Measurements on unstrained Al (Fm-3m) find a volume of 16.60 Å³/atom (diffraction). MEAM (force field) predicts that fcc Al (under biaxial strain of +0.5% in the (110) plane) has a volume of 17 Å³/atom.

LDA predicts that TaCu2Ga (space group Fm-3m) has a bulk modulus of 192 GPa.

In the lab, Re (P63/mmc) at ambient pressure shows a volume of 14.71 Å³/atom (diffraction). PET-OMAD-S (machine-learned potential) gives hcp Re (space group P63/mmc) (under 6 GPa) a volume of 14 Å³/atom.

PBE gives TiSiC2 (space group P-4m2) an electron effective mass of 0.51 m_e.

r2SCAN gives LaRuGa (space group P4/nmm) a volume of 23 Å³/atom.

PBEsol predicts that BAlP2 (space group P-4m2) has an elastic Debye temperature of 701.8 K.

optB88-vdW gives D022 NbAl3 (space group I4/mmm) a density of states within about 0.2 eV of the Fermi level of 0.127 states/eV per atom.

r2SCAN gives Mo3Ag (space group Pm-3n) a formation energy of 0.4 eV/atom.

r2SCAN gives L12 PdCu3 (space group Pm-3m) (under biaxial strain of +1.6% in the (001) plane) (remark: without LO-TO splitting) a highest zone-center phonon of 242 cm-1.

PBEsol predicts that MgZnO2 (space group P3m1) (+4.5% uniaxial deformation along [0001], cell otherwise fixed) has an energy relative to the unstrained cell of 12.70 meV/atom and a uniaxial stress, positive in tension of 7.988 GPa.

r2SCAN gives shandite-type Ni3Sn2S2 (space group R-3m) a density of states within about 0.2 eV of the Fermi level of 0.437 states/eV per atom.

In experiments on NiSe (P63/mmc), the volume is 15.51 Å³/atom (diffraction). PBEsol predicts that hexagonal NiSe (space group P63/mmc) has a volume of 15 Å³/atom.

PBEsol gives rhombohedral LaAlO3 (space group R-3c) (at 3 GPa) (remark: without LO-TO splitting) a highest zone-center phonon of 773 cm-1.

PBE predicts that TiNbCP (space group P4/mmm) has a volume of 13 Å³/atom.

r2SCAN+D3(BJ) predicts that Li8Te3S (space group Pm-3m) (remark: doubtful: it includes the strain energy of another functional's geometry) has an energy of mixing from Li2S and Li2Te in the Fm-3m structure of 29.33 meV/atom.

In experiments on K2AuP (Cmcm), the volume is 27.90 Å³/atom (diffraction). PBEsol gives K2AuP (space group Cmcm) a volume of 27 Å³/atom.

When unstrained ZnO (P63mc) is measured, the highest zone-centre phonon is 551.7 cm⁻¹ (single crystal, 10 K, inelastic neutron scattering). PET-OMat-S+D3(BJ) (machine-learned potential) predicts that ZnO (space group F-43m) (biaxially strained by +2.4% in the (001) plane, cell otherwise fixed) (remark: without LO-TO splitting) has a highest zone-center phonon of 346 cm-1.

PBE gives α-Ta2C (space group P-3m1) (+3% uniaxial strain along [0001]) a density of states within about 0.2 eV of the Fermi level of 0.230 states/eV per atom, an energy relative to the unstrained cell of 16.03 meV/atom and a uniaxial stress, positive in tension of 11.96 GPa.

PBEsol gives HfTa3C4 (space group Pm-3m) a volume of 11 Å³/atom.

PBEsol gives wurtzite GaN (under biaxial strain of +0.75% in the (0001) plane) an energy relative to the unstrained cell of 1.244 meV/atom.

PBEsol gives Li2PdO2 (space group Immm) (uniaxial strain ∥ [010]: -0.75%) (remark: doubtful) a hole mass (harmonic mean over directions) of 2.254 m_e.

PET-OMAD-S (machine-learned potential) predicts that B2 RuSi (uniaxial strain ∥ [110]: -1.5%) has an energy relative to the unstrained cell of 2.395 meV/atom and a uniaxial stress, positive in tension of -4.187 GPa.

In experiments on unstrained Cd (P63/mmc), the volume is 21.59 Å³/atom (diffraction). PBE gives hcp Cd (uniaxial strain ∥ [0001]: +0.8%) a volume of 23 Å³/atom.

r2SCAN predicts that B2 MgAg (space group Pm-3m) has an electron-phonon coupling constant λ of 0.236 and an electrons' mean free path at 300 K of 25.84 nm.